Computed values

We ran r2SCAN on cesium platinide (Cs2Pt) (space group P6_3/mmc, no. 194) and found that its formation energy is -0.08 eV/atom.

We ran r2SCAN on Nb2Zn17 (space group R-3m, no. 166) and found that its formation energy is -0.01 eV/atom.

When Zr5Sn3 (space group P63/mcm) is calculated with r2SCAN+rVV10, the formation energy is -0.67 eV/atom. In experiments on it, the formation enthalpy is -570 kJ/mol.

When Ti3Sn2 (space group P4/mbm, no. 127) (spin-restricted) is calculated with r2SCAN, the formation energy is -0.26 eV/atom.